First-principles data

hafnium trisulphide [#11] by optB88-vdW → volume 20.7 Å³/atom
Hf₄InB₂P [#187] by MACE-MPA-0 (machine-learned potential) → volume 17.7 Å³/atom
AuAg4 [I4/m] by EAM (force field) → volume 16.9 Å³/atom
Bi₄Sb₂S₃ [#164], +0.75% biaxial strain in the (0001) plane by rVV10 → volume 29.9 Å³/atom
CdSe [P42/mnm] by r²SCAN → volume 30.3 Å³/atom; vs expt.: CdSe (P63mc): volume = 28.05 Å³/atom (diffraction)
Mg₂HfZrPt₄ [#123] by r²SCAN → volume 17.1 Å³/atom
ZrTiLiIn [#99] by GGA-PBEsol → volume 18.3 Å³/atom
BaAg₂Sn₂ [#139] by PET-OMAD-S (machine-learned potential) → volume 26.0 Å³/atom; vs expt.: volume = 26.26 Å³/atom (diffraction)
Zr2HfC2N [P-3m1] by OFR2 → volume 12.4 Å³/atom
Nb₃Rh [#225] by HSE → volume 16.5 Å³/atom; vs expt.: Nb3Rh (Pm-3n): volume = 16.73 Å³/atom (diffraction)
V₂AuC [#160] by HISS → volume 12.2 Å³/atom
BeCd3S4 [P-43m] by SevenNet-0 (machine-learned potential) → volume 22.6 Å³/atom
Hf₄C₂SbP [#187] by GGA-PBEsol → volume 15.8 Å³/atom
cubic diamond (carbon) by PET-OMat-S (machine-learned potential) → volume 5.7 Å³/atom; vs expt.: volume = 5.67 Å³/atom (323 K, diffraction)
delafossite copper(I) aluminate [#166], +1.5% biaxial strain in the (10-10) plane by PET-OMat-S (machine-learned potential) → volume 10.4 Å³/atom; vs expt.: unstrained CuAlO2 (R-3m): volume = 10.04 Å³/atom (diffraction)
HfMoGe [Pnma] by vdW-DF3-opt2 → volume 16.9 Å³/atom